Computed values

ScAl4BN6 (Cm), at 3 GPa
functional: PBE
CBM effective mass: 0.40 m_0

Pb$_7$C$_3$Ge$_4$ (#160)
functional: PET-MAD-S 1.6 (machine-learned potential)
average volume per atom: 26.3 Å³/atom

MoSTe (#186)
functional: PBE+D3(BJ)
formation energy: -0.60 eV atom⁻¹

ScGe2SbTe5 (P3m1)
functional: rev-vdW-DF2
average volume per atom: 29.2 Å³/atom

V$_2$WC$_3$ (#190), keeping the V$_2$WN$_3$ lattice
functional: LAK
density of electronic states g(E) within roughly 0.4 eV on either side of the Fermi level: 0.721 states/eV per atom

SnGe (F-43m)
functional: LDA
average volume per atom: 27.2 Å³/atom

ordered Ge$_{1.5}$Si$_{1.5}$N$_4$ (#6), (001) biaxial strain, ε = +2.25%
functional: HSE06@PBE
calculated bandgap energy: 4.38 eV

Ru$_2$Ni (#12), (001) biaxial strain, ε = -1%
functional: MACE-MPA-0 (machine-learned potential)
average volume per atom: 12.8 Å³/atom

ScGaAl$_4$N$_6$ (#8)
functional: PBEsol
calculated bandgap energy: 3.38 eV

GaSb-I
functional: PBE
estimated Vickers hardness (empirical correlation): 4.298 GPa
longitudinal wave speed c$_L$ in a polycrystal: 3.974 km s⁻¹
polycrystalline shear wave velocity: 2.317 km s⁻¹
Debye temperature from elastic constants: 246.3 K
expt.: Knoop hardness 450 kgf/mm², or 4.41 GPa (300 K), longitudinal speed of sound 4.3 km/s, transverse speed of sound 2.52 km/s, Debye temperature 269 K (from the low-temperature elastic constants, on a single crystal)

GeSi3C3Sn (Pm)
functional: PBEsol
density of electronic states g(E) within roughly 0.2 eV on either side of the Fermi level: 0.190 states/eV per atom

ZnAg$_6$Cl$_8$ (#225)
functional: GFN1-xTB (tight binding)
G$_{Hill}$: 12.64 GPa
modulus of elasticity (Hill average): 35.23 GPa
elastic tensor component C$_{11}$: 88.41 GPa
elastic tensor component C$_{12}$: 38.72 GPa
elastic tensor component C$_{44}$: 7.75 GPa

CoSb$_2$ (#205)
functional: PBE
density of electronic states g(E) within roughly 0.4 eV on either side of the Fermi level: 0.858 states/eV per atom

TeSe (#186)
functional: optB88-vdW
remark: doubtful: it includes the strain energy of another functional's geometry
relative energy vs. the C2 polymorph: 371.4 meV atom⁻¹

Sr$_3$HfZr$_2$O$_9$ (#123)
functional: r²SCAN
calculated bandgap energy: 3.95 eV

PbZn$_5$S$_6$ (#156), keeping the HgZn$_5$S$_6$ lattice
functional: PBE
hole conductivity effective mass (directional harmonic mean): 0.693 m_0